Computed values

brucite MDH by r2SCAN+D4 -> bulk modulus K 58 GPa; vs experiment: bulk modulus = 39.6 GPa (brucite)
Mn3Sn in P63/mmc by BEEF-vdW -> bulk modulus K 71 GPa; vs experiment: bulk modulus = 64.5 GPa (hexagonal kagome, antiferromagnetic, single crystal, 300 K, resonant ultrasound spectroscopy)
tetragonal zircon BiVO4 in I41/amd by GGA-PBE -> bulk modulus K 108 GPa; vs experiment: BiVO4 (C2/c): bulk modulus = 150 GPa
hexagonal pentatitanium trisilicide by rVV10 -> bulk modulus K 140 GPa; vs experiment: bulk modulus = 140 GPa (single crystal, Hill average of elastic constants measured by resonance)
KCN (potassium cyanide) in Pmmn by optB86b-vdW, Reuss's bound, as under hydrostatic pressure -> bulk modulus K 18 GPa; vs experiment: KCN (cubic, Fm-3m): bulk modulus = 14.3 GPa (single crystal, 298 K, derived from single-crystal elastic constants)
Mg7Si4O14(OH)2 in C2 by PBE+D3 -> bulk modulus K 139 GPa; vs experiment: Mg1.75SiH0.5O4 (alloy, hydrous wadsleyite, Imma): bulk modulus = 153 GPa (single crystal, 298 K, K0' fixed at 4, X-ray diffraction)
AlB2-type chromium diboride by BEEF-vdW -> bulk modulus K 247 GPa; vs experiment: bulk modulus = 228 GPa
orthorhombic caesium lead bromide in Pnma by optB88-vdW (remark: it relaxed far from the starting structure) -> bulk modulus K 18 GPa; vs experiment: bulk modulus = 17.5 GPa (orthorhombic perovskite, 300 K, high-pressure synchrotron powder XRD)
L12 LiAl3 by r2SCANh -> bulk modulus K 71 GPa
LaNiO2 in P4/mmm by r2SCAN+D4 -> bulk modulus K 162 GPa
Bi2Ga4O9 in Pbam by r2SCAN meta-GGA -> bulk modulus K 102 GPa; vs experiment: bulk modulus = 102 GPa (synchrotron powder XRD in diamond anvil cell)
Ti3GeC2 in P63/mmc by PBE0 -> bulk modulus K 195 GPa; vs experiment: bulk modulus = 186 GPa (300 K, ultrasonic pulse echo)
Cu3SbSe4 in I-42m by vdW-DF3-opt2 -> bulk modulus K 63 GPa
B1 barium monosulfide by HSE06 hybrid DFT -> bulk modulus K 44 GPa; vs experiment: bulk modulus = 55.1 GPa (diamond-anvil powder XRD)
rocksalt silver monobromide in Fm-3m by SCAN -> bulk modulus K 47 GPa; vs experiment: bulk modulus = 40.5 GPa
chalcopyrite cadmium tin diarsenide in I-42d by r2SCANh -> bulk modulus K 57 GPa